Computed values

Q: What does r2SCAN+rVV10 give for Ba3FeO9Ta2 [P-3m1, No. 164]?
A: The net moment is 0.27 μB/atom.

Q: What does DFT-LDA give for InS [P-3m1, No. 164]?
A: The elastic constant C33 is 36.49 GPa, the elastic constant C44 is 17.96 GPa and the Poisson's ratio (Hill average) is 0.259.

Task: estimate the GGA-PBEsol result for NbTaTi10 [C2/m, No. 12] (under biaxial strain of +3.6% in the (001) plane).
Answer: calculated band gap 0.00 eV

Task: estimate the r2SCAN meta-GGA result for Ag3Cd2O6Sb [C2/m, No. 12].
Answer: calculated smallest direct gap 0.648 eV

Q: What does GGA-PBEsol give for CeBiTe [P4/nmm]?
A: The lattice constant a is 4.414 Å, the lattice constant c is 9.144 Å, the density is 8.886 g/cm³, the mean distance to the nearest neighbour is 3.178 Å, the shortest distance from Bi to its first shell of neighbours is 3.121 Å and the longest distance from Bi to its first shell of neighbours is 3.412 Å.
As measured, CeBiTe (P4/nmm) has a = 4.459, c = 9.472 Å (single crystal, 298 K, single-crystal X-ray diffraction).

Q: What does GGA-PBEsol give for Sr2SnRuO6 [C2/m]?
A: The energy of formation is -2.08 eV/atom.

Q: What does r2SCAN meta-GGA give for AuFeGa2Rh4 [P4/mmm, No. 123] (under biaxial strain of -3% in the (001) plane)?
A: The net moment is 0.56 μB/atom.

Q: What does r2SCAN meta-GGA give for high-temperature La2O6W (-2.25% (001) biaxial strain, out-of-plane dimension fixed)?
A: The mean distance to the nearest neighbour is 2.006 Å, the shortest distance from O to its first shell of neighbours is 1.767 Å and the longest distance from O to its first shell of neighbours is 2.602 Å.

Q: What does GGA-PBEsol give for Ag6InMg5 [Immm, No. 71] (remark: without LO-TO splitting)?
A: The top optical phonon is 257 cm-1.

Q: What does r2SCAN meta-GGA give for Sc2Pd4ZnIn [R-3m] (+0.75% biaxial strain in the (11-20) plane)?
A: The strain normal to the (11-20) plane is -0.737 %.

Q: What does rigid-ion Morse (force field) give for spinel GeNi2O4 (at a pressure of 7.5 GPa)?
A: The volume is 9.8 Å³/atom.

Task: estimate the MACE-MPA-0 (machine-learned potential) result for CSi3Sn4 [Amm2, No. 38].
Answer: bulk modulus 65 GPa

Task: estimate the rVV10 result for BCl5GeH3NSi [P21/m, No. 11] (at a pressure of 3 GPa).
Answer: hole mass (harmonic mean over directions) 1.944 m_e

Q: What does HSE12s give for 3R-S2Ta (under biaxial strain of +1% in the (0001) plane)?
A: The density of states within about 0.2 eV of the Fermi level is 0.575 states/eV per atom.

Q: What does PET-OMat-S (machine-learned potential) give for PbPd2 [P63/mmc, No. 194]?
A: The shear modulus (Hill average) is 13.30 GPa, the Young's modulus (Hill average) is 38.38 GPa, the elastic constant C11 is 141.7 GPa, the elastic constant C12 is 123.5 GPa, the elastic constant C13 is 73.10 GPa and the elastic constant C33 is 181.8 GPa.

Q: What does r2SCAN meta-GGA give for GeSnSr2Zn2 [P-6m2, No. 187]?
A: The density of states within about 0.2 eV of the Fermi level is 0.214 states/eV per atom, the shear modulus (Hill average) is 35.29 GPa, the Young's modulus (Hill average) is 84.55 GPa, the elastic constant C11 is 116.7 GPa, the elastic constant C12 is 25.23 GPa and the elastic constant C13 is 23.84 GPa.